Simulation summary

When a two-dimensional (2D) nanosheet of ordered GaSe0.5S0.5 (+1% biaxial strain in its plane) is calculated with PBEsol (remark: without LO-TO splitting), the top zone-centre optical mode is 340 cm^-1.

In the lab, PbO2 (P42/mnm) shows a highest zone-centre phonon of 653 cm⁻¹ (Raman). When β-PbO2 (P42/mnm) is calculated with PET-OMat-S (machine-learned potential) (remark: without LO-TO splitting), the top zone-centre optical mode is 572 cm^-1.

We ran PET-OMat-S (machine-learned potential) on rhombohedral Al2ScLaN4 (R-3m) (remark: without LO-TO splitting) and found that its top zone-centre optical mode is 618 cm^-1.

We ran MACE-MPA-0 (machine-learned potential) on orthorhombic Al4CoCd (Pmma) (remark: without LO-TO splitting) and found that its top zone-centre optical mode is 375 cm^-1.

We ran PBE on hexagonal ordered Mg0.5Zn0.5Se (P63mc) (+3.6% biaxial strain in the (0001) plane) (remark: without LO-TO splitting) and found that its top zone-centre optical mode is 298 cm^-1.

Measurements on unstrained NbKO3 (cubic, Pm-3m) find a highest zone-centre phonon of 826 cm⁻¹ (710 K, LO3 mode, IR reflectance). When cubic NbKO3 (-1.2% uniaxial strain along [111]) is calculated with LDA (remark: without LO-TO splitting), the top zone-centre optical mode is 537 cm^-1.

We ran r²SCAN+SOC on tetragonal ordered Hf0.5Zr0.5O2 (P-4m2) (remark: without LO-TO splitting) and found that its top zone-centre optical mode is 660 cm^-1.

Experimentally, AlSb (F-43m) has a highest zone-centre phonon of 319 cm⁻¹ (infrared reststrahlen reflectivity). When B3 AlSb is calculated with PW91 (remark: without LO-TO splitting), the top zone-centre optical mode is 305 cm^-1.

We ran SevenNet-0 (machine-learned potential) on trigonal Ta2Mg4Se9 (P-3c1) (remark: without LO-TO splitting) and found that its top zone-centre optical mode is 234 cm^-1.

When cubic InAgLi2 (Fm-3m) is calculated with PBEsol (remark: without LO-TO splitting), the top zone-centre optical mode is 371 cm^-1.

We ran PBE+D3(BJ) on monoclinic AsCl5 (P21/c) (remark: without LO-TO splitting) and found that its top zone-centre optical mode is 400 cm^-1.

When ScGaAl6N8 (Pm) is calculated with PET-OMAD-S (machine-learned potential) (remark: without LO-TO splitting), the top zone-centre optical mode is 797 cm^-1.